First-principles data

DFT (r2SCAN) predicts that Sc2ZnAl3 in R-3m has a volume of 17.6 Å³ per atom.
DFT (PBEsol) predicts that AgAlSiS4 in I-4 (+0.5% biaxial strain in the (001) plane) has a volume of 21.4 Å³ per atom.
DFT (PBEsol) predicts that ScPt2Al3 in P6/mmm has a volume of 16.4 Å³ per atom.
vdW-DF3-opt2 gives CoPtNiAl3 in P4mm a volume of 12.6 Å³ per atom.
rev-vdW-DF2 predicts that Ca2ClFAt2 in P-4m2 has a volume of 29.3 Å³ per atom.
OFR2 predicts that dicobalt carbide in Pnnm (+1.2% uniaxial strain along [100]) has a volume of 8.9 Å³ per atom. In experiments on unstrained Co2C (Pnnm), the volume is 9.38 Å³/atom (diffraction).
DFT (r2SCAN) predicts that Cs2HgBr3Cl in Cm has a volume of 38.9 Å³ per atom.
GFN1-xTB (tight binding) gives Pb4Se3Te in Cmmm a volume of 27.0 Å³ per atom.
PET-OMAD-S (machine-learned potential) gives Pb3Sn2S4Se in R3m (+1.6% biaxial strain in the (0001) plane) a volume of 25.7 Å³ per atom.
vdW-DF2 gives CsRbTe in F-43m a volume of 57.9 Å³ per atom.
r2SCAN+SOC predicts that HfAlSi in Fdd2 has a volume of 17.2 Å³ per atom.
DFT (PBEsol) predicts that Zn2In3GaO8 in R-3m has a volume of 12.1 Å³ per atom.
BEEF-vdW predicts that TaNbCo4Al6 in I4/mmm (+1% biaxial strain in the (100) plane) has a volume of 13.5 Å³ per atom.
SOGGA gives Pt4AuCuSn2 in Amm2 a volume of 15.9 Å³ per atom.
DFT (r2SCAN) predicts that Pb5S2Se3 in R-3m has a volume of 28.3 Å³ per atom.
DFT (r2SCAN) predicts that TaNb3N4O4 in P1 has a volume of 10.7 Å³ per atom.
DFT (r2SCAN) gives NaNCO in R3m (at 2.5 GPa) a volume of 12.8 Å³ per atom. Experimentally, NaNCO (R3m) at ambient pressure has a volume of 13.93 Å³/atom (diffraction).
DFT (PBEsol) predicts that InGa5Sb6 in P3m1 (-2% biaxial strain in the (10-10) plane) has a volume of 28.7 Å³ per atom.
PET-OMat-S (machine-learned potential) gives Si5Ge3Sn2 in R3m (at 2 GPa) a volume of 23.5 Å³ per atom.
MACE-MPA-0+D3(BJ) (machine-learned potential) gives HSbS2 in C2/m a volume of 21.5 Å³ per atom.
DFT (PBEsol) predicts that cubic sodium antimonide has a volume of 25.7 Å³ per atom. Experiment gives Na3Sb (P63/mmc) a volume of 29.48 Å³/atom (diffraction).
AM05 gives Sc2CH2 in P-3m1 (+1% biaxial strain in the (0001) plane) a volume of 10.7 Å³ per atom.
PET-OMat-S (machine-learned potential) predicts that Ga6PSb5 in Pmm2 has a volume of 28.3 Å³ per atom.
PET-OMat-S (machine-learned potential) predicts that Sr3CaAu4P4 in C2/m has a volume of 23.0 Å³ per atom.
mBEEF predicts that hexagonal close-packed aluminum has a volume of 16.2 Å³ per atom. When Al (Fm-3m) is measured, the volume is 16.60 Å³/atom (diffraction).
DFT (PBEsol) predicts that beryllium selenide in P4_2/mnm has a volume of 17.6 Å³ per atom.
DFT (PBEsol) gives In4PAs2Sb in P-4m2 a volume of 29.0 Å³ per atom.
DFT (PBEsol) gives LiSnAs in R-3m (-2% biaxial strain in the (10-10) plane) a volume of 21.1 Å³ per atom.
DFT (r2SCAN) predicts that TaMnIrRh in Pmmm (remark: doubtful: it relaxed to a cell whose proportions differ from the given one's by over 8%) has a volume of 14.8 Å³ per atom.
DFT (r2SCAN) predicts that Rb2CdF2Cl2 in I4/mmm (at 1.5 GPa) has a volume of 22.7 Å³ per atom.
DFT (LDA) gives InGaPAs in Pmm2 a volume of 23.5 Å³ per atom.
SOGGA predicts that aluminum phosphate in P2_1 (-1.2% biaxial strain in the (001) plane) has a volume of 15.4 Å³ per atom. In experiments on unstrained AlPO4 (P3121), the volume is 12.89 Å³/atom (diffraction).